DFT (LDA) predicts that the (101̄0) surface of MnZnTe₂ (No. 164) (slab thickness = 14.2 Å) (remark: doubtful: it includes the strain energy of another functional's geometry) has a surface energy γ of 0.60 J/m².

DFT (r2SCAN) predicts that the (100) surface of LaRhSi₃ (No. 107) (slab thickness = 10.6 Å) has a DOS within ~0.2 eV of EF of 0.346 states/eV per atom.

DFT (r2SCAN) gives the neutral point defect Vac_La in C15 Mg₂La (No. 227) (periodic cell with 24 atoms) a DOS within ~0.4 eV of EF of 0.944 states/eV per atom.

PW91 predicts that the (001) surface of WGeSi (No. 63) (slab thickness = 4.6 Å) has a WF of 4.82 eV.

DFT (r2SCAN) predicts that the neutral point defect Vac_Y in YCu (No. 221) (periodic cell with 32 atoms) has a mean outward displacement of first-shell atoms from the defect site of 0.191 Å and a maximum atomic displacement in the host lattice of 0.219 Å.

DFT-PBEsol gives the neutral point defect Vac_O (3-fold site) in ferroelectric orthorhombic zirconia (supercell of 24 atoms, under oxygen-rich conditions) a ΔEf of 6.25 eV.

HSEsol predicts that a nanosheet of magnesium indium selenide (No. 166) (1 monolayer) has an ionization potential (IP) of 5.96 eV.

DFT (r2SCAN) gives CsKF₂ (No. 123) a density of 3.678 g/cm3, an average nearest-neighbor distance of 2.866 Å, a mean Cs–neighbor distance (6 nearest neighbors) of 2.873 Å and a mean K–neighbor distance (6 nearest neighbors) of 2.873 Å.

PBEsol+D3(BJ) gives the (111) surface of cubic magnesium stannide (slab thickness = 15.6 Å) a calculated Eg^dir of 0.918 eV. In experiments on bulk Mg2Sn (Fm-3m), the smallest direct gap is 1.2 eV.

DFT-PBE gives Fe₃Ni₂ (No. 12) a minimum interatomic distance of 2.436 Å.

DFT-PBEsol gives the (100) surface of FeTa2O6 (P42/mnm) (7.2 Å film) a surface energy γ of 1.13 J/m².

r2SCAN+D3(BJ) predicts that a sheet of Bi3SbS2TeSe3 (Cm) (1 layer) has an average nearest-neighbor distance of 2.815 Å, a distance between the outermost atomic planes of 7.027 Å, a lattice constant a of 4.104 Å and a cell length b of 7.113 Å.

DFT (r2SCAN) predicts that the (010) surface of HfMoO5 (Cm) (5.7 Å film) has an average nearest-neighbor distance of 1.825 Å, a slab thickness between the outermost nuclei of 6.127 Å and a minimum interatomic distance of 1.680 Å.

DFT-PBEsol predicts that the (001) surface of zirconium titanate (No. 13) (slab thickness = 5.1 Å) has a surface energy γ of 1.10 J/m².

DFT-PBE gives the neutral point defect Nb_Ta in TaNbC₂ (No. 25) (32-atom supercell, referenced to the pure elements) (remark: doubtful: it includes the strain energy of another functional's geometry) a ΔEf of 0.09 eV.

DFT-PBE gives the point defect Pd_Pt (5-fold site) in MoPt₂Si₃ (No. 26) (x_Pd = 25%) a DOS within ~0.4 eV of EF of 0.215 states/eV per atom.

DFT-PBE gives Ca₃SSe₂ (No. 187) a C13 of 24.08 GPa, a C33 of 112.0 GPa and a C44 of 26.47 GPa.

vdW-DF gives the neutral point defect Vac_Cd (next to 3 Se and 1 Te) in Cd₂SeTe (No. 160) (28-atom supercell, referenced to the pure elements) (remark: doubtful: it includes the strain energy of another functional's geometry) a ΔEf of 2.26 eV.

hybrid DFT (HSE06) predicts that a (100)-cut slab of KMgBi (≈7-Å-thick layer with the outermost K substituted by Tl, indices in the ordered crystal's lattice basis) has a calculated VBM–CBM gap of 0.61 eV.

DFT-PBE gives BaCu (No. 194) a lattice constant a of 4.470 Å and a c-axis lattice parameter of 16.70 Å. In the lab, it shows a = 4.499, c = 16.25 Å.

HSE06@PBE predicts that the (100) surface of Al₆P₃Sb₂As (No. 5) (slab thickness = 6.1 Å) has a calculated VBM–CBM gap of 1.00 eV.

DFT-PBEsol gives the (010) surface of Na₂CuF₄ (No. 14) (slab thickness = 9.2 Å) an ionization potential (IP) of 5.43 eV.

rVV10 gives Hg₃Bi₂S₂Cl₈ (No. 12) a formation energy per atom of -0.89 eV per atom.

DFT-PBEsol gives a nanosheet of Sc₄Se₂Te₃S (remark: doubtful) an EA of 5.06 eV.

DFT-PBEsol gives the point defect Sn_In in delafossite silver indium oxide (No. 166) (substitution level 1/7) an energy of substitution of -0.09 eV.

PET-OMat-S+D3(BJ) (machine-learned potential) predicts that Cd3HgSTe3 (R3m) has an atomic volume of 32.1 A^3/atom.

r2SCAN+D3(BJ) predicts that Sb₂Se₂Te (No. 166) has an atomic volume of 28.7 A^3/atom. In experiments on Sb2Se2Te (R3m), the volume is 28.79 Å³/atom (diffraction).

revPBE gives the (110) surface of titanium orthosilicate (No. 109) (slab thickness = 8.8 Å) a calculated Eg^dir of 2.261 eV.

DFT-PBEsol predicts that germanium dioxide (No. 181) has a density of 3.463 g/cm3 and a lattice constant a of 5.408 Å. In experiments on GeO2 (phase not stated), the density is 4.28 g/cm³.

MACE-MPA-0 (machine-learned potential) predicts that Sc₃AlN₄ (No. 221) has an atomic volume of 10.9 A^3/atom.

DFT-PBE gives the (101̄0) surface of Ga₃Al₃As₂PSb₃ (No. 157) (slab thickness = 18.8 Å) a surface energy γ of 0.41 J/m².

DFT (LDA) predicts that the (0001) surface of D019 Ti₃Sn (slab thickness = 9.4 Å) has a WF of 4.55 eV.